Simulation summary

| Formula | Symmetry | Case | observed | Functional | Remark | Result |
|---|---|---|---|---|---|---|
| Sc2Te3 | - | atomically thin sheet, εxx = +2%, other strain components zero, x ∥ shortest lattice vector | - | GGA-PBE | - | lowest optical phonon at the zone centre (negative if imaginary) 44.31 cm⁻¹ |
| ordered WS0.5Se1.5 | Pmn21 | -2.25% (001) biaxial strain | - | PBE+D3(BJ) | - | hole mass (harmonic mean over directions) 0.931 m_e; energy relative to the unstrained cell 16.09 meV/atom; mean in-plane stress, positive in tension -6.092 GPa |
| Ba2HfPbO6 | P4/mmm | - | - | GGA-PBE | doubtful: the gap is so narrow that the bands may be inverted | hole mass (harmonic mean over directions) 1.662 m_e |
| WMoS2Te2 | P-6m2 | - | - | PET-OMat-S+D3(BJ) (machine-learned potential) | - | shear modulus (Hill average) 38.90 GPa; Young's modulus (Hill average) 95.89 GPa; elastic constant C11 176.5 GPa; elastic constant C12 48.22 GPa; elastic constant C13 16.82 GPa; elastic constant C33 76.62 GPa |
| Pb2ZrTiO6 | Pmm2 | +2.25% biaxial strain in the (010) plane | - | MACE-MPA-0 (machine-learned potential) | doubtful: it relaxed to a cell whose proportions differ from the given one's by over 8% | volume 15.1 Å³/atom |
| bridgmanite (MgSiO3) | Pnma | +1.5% uniaxial strain along [100], other dimensions held | - | DFT-LDA | - | hole mass (harmonic mean over directions) 1.413 m_e; energy relative to the unstrained cell 3.083 meV/atom; uniaxial stress, positive in tension 7.846 GPa |
| ordered Hf0.25Zr0.75O2 | P-4m2 | -3% (001) biaxial strain | - | GGA-PBE | doubtful | hole mass (harmonic mean over directions) 1.206 m_e; energy relative to the unstrained cell 37.08 meV/atom |
| 3C-SiC | F-43m | -1% strain applied along the [001] axis | unstrained SiC (F-43m): volume = 10.35 Å³/atom (diffraction) | Tersoff (force field) | - | volume 10.0 Å³/atom |
| Hf3S4Se2 | P-3m1 | - | - | rVV10 | - | mean electron effective mass 0.62 m_e |
| ordered Zn0.5Hg0.5Te | P-4m2 | +1.5% equibiaxial strain in (001), other strain components zero | - | WC | - | energy relative to the unstrained cell 3.587 meV/atom; mean in-plane stress, positive in tension 1.402 GPa |
| MgLu4Pd2Zn | R-3m | - | - | MACE-MPA-0 (machine-learned potential) | - | volume 21.7 Å³/atom |
| CsCl-type TlBr | - | - | band gap = 2.66 eV (indirect) | PBE0 | - | calculated band gap 2.93 eV |